Simulation summary

DFT-HSE06 run on AuBe5-type Ni₅U, neutral H interstitial, Ni-rich limit, 24-atom supercell (remark: doubtful: it includes the strain energy of another functional's geometry) finished: defect formation enthalpy ΔHf = -0.11 eV
HSE12+SOC run on CdTe (cadmium telluride) in No. 136, (100)-oriented surface, film thickness 11.9 Å finished: ionization potential = 5.79 eV [experimental value: CdTe (F-43m): ionisation energy 5.9 eV (sum of gap and electron affinity)]
DFT-r2SCAN run on F₂Mn₂OSe₂Sr₂ in No. 139, substitutional Cl on the Se site, 1/8 substitution finished: lattice parameter a = 4.117 Å, c-axis length = 18.89 Å, mean dopant–neighbour distance over the 4 closest atoms = 3.057 Å, relative variation of the volume per atom = -0.993 %
vdW-DF run on intermetallic LuScNiGa in No. 139 (remark: doubtful: it includes the strain energy of another functional's geometry) finished: mixing energy relative to Sc₂NiGa and Lu₂NiGa in the P4/mmm structure = 7.644 meV atom⁻¹
DFT-PBEsol run on Bi₂Fe₄O₉ (bismuth iron oxide) in No. 55, substitutional F on the O site (site 3 of 4), 1/18 substitution (remark: not the ground state) finished: average DOS within approximately ±0.4 eV of the Fermi level = 0.568 states/eV per atom, near-EF spin polarization = -62.34 %, net magnetic moment of the simulation cell (spin only) = 34.98 μB, largest local spin magnetic moment μ_spin = 3.768 μB
DFT-PBEsol run on Ru4Co in R-3m, (10-11) surface, 9.1 Å film finished: E_surf = 3.21 J/m^2
DSH run on Pb₃O₄ (lead oxide) in No. 55 finished: calculated widest DOS gap near the Fermi level EF = 2.547 eV, calculated occupied-unoccupied gap = 2.547 eV [experimental value: Pb3O4 (P42/mbc): band gap 2.1 eV (powder, optical)]
DFT-r2SCAN run on TiW2NbO8 in Imm2, (010) surface, 3.4 Å film finished: calculated band gap Eg = 0.00 eV